Computed values

Hf3C2Sb2 in #166 was studied in r2SCAN, where its shear modulus equals 28 GPa and its Young's modulus equals 73 GPa.
Within r2SCAN, the (0001) surface of ZnAl2 in #164 is found to have an adsorption energy of Cl by r2SCAN of -0.90 eV.
Within r2SCAN+U, the (110) surface of MnSiO3 in #14 is found to have an ionization potential of 6.1 eV.
Within HSE06, Ti2GeO6 in #60 is found to have a computed least direct gap of 4.21 eV and a computed band gap with spin-orbit coupling of 4.03 eV.
Within HSE06, RbCuZrSeS2 in #63 is found to have an energy of formation of -1.4 eV per atom.
SrSeO3 in P21/c was studied in r2SCAN+rVV10, where its density equals 4.56 g/cm³, its energy above competing phases equals 10 meV/atom and its cohesive energy equals 4.74 eV/atom.
Nb4In2C3 in P-3m1 was studied in r2SCAN+rVV10, where its shear modulus equals 91 GPa and its Young's modulus equals 234 GPa.
Within r2SCAN, the (110) surface of GeNb4S4 in #140 is found to have an ionization potential of 5.6 eV.
Within r2SCAN, the (311) surface of Ca7HgO8 in Fm-3m is found to have a surface energy of 1.4 J/m².
Within r2SCAN, CeBiHf10O24 in #1 (spin-restricted) is found to have an energy of formation of -3.5 eV per atom.
4H-SiC was studied in the study of doping limits (r2SCAN, against HSE06's band edges), where its p-type doping limit above the valence-band top equals -0.67 eV and its n-type doping limit below the conduction-band bottom equals -1.26 eV.
Within r2SCAN+rVV10, HfZr2Cl6 in Cm is found to have a net moment of 0.0 μB per atom.
The (102) surface of ThCr2Si2-type BaNi2As2 (spin-restricted) was studied in r2SCAN, where its surface energy equals 0.7 J/m².
Within LDA, Zn6Sc5N9 in R-3m is found to have a bulk modulus of 198 GPa.
Zr2Mo3C5 in P-6m2 was studied in r2SCAN, where its energy of formation equals -0.5 eV per atom.
Within r2SCAN+rVV10, CsTaMoSe2S2 in #25 is found to have a shear modulus of 25 GPa and a Young's modulus of 65 GPa.
Within HSE06, YIr2O6 in P-31m (remark: the magnetic order is undecided) is found to have a largest atomic moment of 0.66 μB, a magnetisation of 0.00 T and a lead of parallel spins over the best other order of -1 meV per magnetic atom.
The (21-31) surface of PbO in R-3 was studied in r2SCAN, where its surface energy equals 0.2 J/m².
Ti2BC in C2/m was studied in r2SCAN, where its volume equals 11 Å³ per atom.
NiAl2GeO6 in #146 was studied in HSE06, where its bulk modulus in HSE06 equals 239 GPa, its shear modulus in HSE06 equals 134 GPa and its Young's modulus in HSE06 equals 338 GPa.
Within r2SCAN+rVV10, Rb2Ga2Se3 in C2/m is found to have a volume of 29 Å³ per atom.
Within r2SCAN+rVV10, BaHfTe3 in Pnma is found to have a density of 6.95 g/cm³, an energy above competing phases of 0 meV/atom and a cohesive energy of 4.71 eV/atom.
Sr3SbBO3 in #194 was studied in r2SCAN, where its bulk modulus equals 57 GPa.
Li2PdBr4 in #64 was studied in r2SCAN+rVV10, where its computed band gap equals 1.3 eV.
Within HSE06, SbS2 in #12 is found to have a computed least direct gap of 2.08 eV.
Na2Li3Fe5O10 in P21/m was studied in r2SCAN+U+rVV10, where its largest atomic moment equals 3.92 μB, its magnetisation equals 0.00 T and its lead of parallel spins over the best other order equals -82 meV per magnetic atom.
W8Fe2Al in I4/mmm was studied in r2SCAN, where its bulk modulus equals 256 GPa.
The (01-12) surface of CaHf(BO3)2 in #148 was studied in r2SCAN, where its surface energy equals 0.8 J/m².
Within the study of a defect (r2SCAN+rVV10, against HSE06's band edges, with one trapped carrier's self-interaction removed), the point defect Li_Mg in MgCdSiS4 in #82 is found to have a defect's formation energy in mid-gap, under the growth that favours it of -0.06 eV.
SrBr2 in #164 was studied in r2SCAN+rVV10, where its volume equals 37 Å³ per atom. When SrBr2 (P4/n) is measured, the volume is 32.22 Å³/atom (diffraction).
The (001) surface of Cs3Li2CuTe3 in #67 was studied in HSE06, as a correction to r2SCAN+rVV10, where its ionisation energy by HSE06 equals 2.26 eV and its electron affinity by HSE06 at the most stable face equals -0.07 eV.
Bi4Sb3Te in #6 was studied in r2SCAN+rVV10, where its volume equals 33 Å³ per atom.